| compound | space group | case | theory | remark | result | lab value |
|---|---|---|---|---|---|---|
| cubic ReO3 | Pm-3m | -1% uniaxial deformation along [001] | r2SCAN | - | volume 13.2 Å³/atom | unstrained ReO3 (Pm-3m): volume = 13.02 Å³/atom (diffraction) |
| CdSnW2O8 | P2 | - | PBE | doubtful | electron effective mass 1.72 m_e | - |
| ordered Ge0.75Si0.25 | C2/m | +3% uniaxial deformation along [001] | GFN1-xTB (tight binding) | without LO-TO splitting | highest zone-center phonon 408 cm-1 | - |
| Li4CaSe2I2 | P4/mmm | - | PBE+D3 | - | electron effective mass 0.57 m_e | - |
| MnGa4 | Im-3m | +1.2% biaxial strain in the (001) plane | PBE | doubtful | density of states within about 0.4 eV of the Fermi level 0.300 states/eV per atom | - |
| Sb2SeTe2 | - | nanosheet | LDA | without LO-TO splitting | highest zone-center phonon 189 cm-1 | - |
| cubic BaZrO3 | Pm-3m | +0.5% uniaxial deformation along [111] | RPBE | - | energy relative to the unstrained cell 0.248 meV/atom; uniaxial stress, positive in tension 1.039 GPa | - |
| Sr2BiTaO6 | Pmm2 | on the lattice of Ba2BiTaO6 | mBJ | doubtful | hole mass (harmonic mean over directions) 1.191 m_e | - |
| Hf3Zr3CN5 | Cm | +2% uniaxial deformation along [100] | PET-MAD-S 1.6 (machine-learned potential) | - | volume 12.1 Å³/atom | - |
| LuScSi2O7 | C2 | -3% equibiaxial strain in (001) | PBEsol | - | energy relative to the unstrained cell 16.62 meV/atom; mean in-plane stress, positive in tension -7.396 GPa | - |
| rock-salt InN | Fm-3m | -0.75% uniaxial deformation along [001] | MACE-MPA-0 (machine-learned potential) | - | volume 12.9 Å³/atom | unstrained InN (P63mc): volume = 15.39 Å³/atom (diffraction) |
| LaCuOS | P4/nmm | - | PBE | without LO-TO splitting | highest zone-center phonon 450 cm-1 | - |
| GeAs2S2Te2 | Cm | at 4 GPa | PBEsol+D3 | - | theoretical band gap 0.00 eV | - |
| Fe5Co3 | Im-3m | +1.6% biaxial strain in the (001) plane | PBEsol | - | theoretical band gap 0.00 eV | - |
| B20 MnSi | - | -2.4% biaxial (001) strain at constant perpendicular cell length | PBE | - | theoretical band gap 0.00 eV | unstrained MnSi (P213): band gap = 0 eV (a metal, no gap) |
| SrCo2As2 | I4/mmm | - | PBE | - | volume 18.4 Å³/atom | - |
| MoReS4 | P-6m2 | - | PBE+D3(BJ) | - | density of states within about 0.2 eV of the Fermi level 0.559 states/eV per atom | - |
| ZrRuSi | P-62m | +3% biaxial strain in the (11-20) plane | PET-MAD-S 1.6 (machine-learned potential) | - | energy relative to the unstrained cell 27.83 meV/atom; mean in-plane stress, positive in tension 8.972 GPa | - |
| Nb6CoCu | Pm-3 | - | r2SCAN | - | theoretical band gap 0.00 eV | - |
| Y2GaAl3N6 | Cm | - | PBEsol | - | mean distance from the Y site to its 4 nearest neighbours 2.207 Å | - |
| Ga3NAs2 | Imm2 | - | SevenNet-0 (machine-learned potential) | - | volume 19.4 Å³/atom | - |
| ordered AlAs0.5Sb0.5 | Cm | - | PBEsol | - | volume 20.4 Å³/atom | - |
| Mo4IrPt3 | Pmm2 | -0.75% equibiaxial strain in (001) | LDA | - | longest distance from Mo to its first shell of neighbours 2.813 Å; strain normal to the (001) plane 0.523 % | - |
| Pb2GeSe3 | P3m1 | P3m1 order with 33% unlike pairs | PBEsol | doubtful: the gap is so narrow that the bands may be crossed or inverted | theoretical band gap 0.07 eV | - |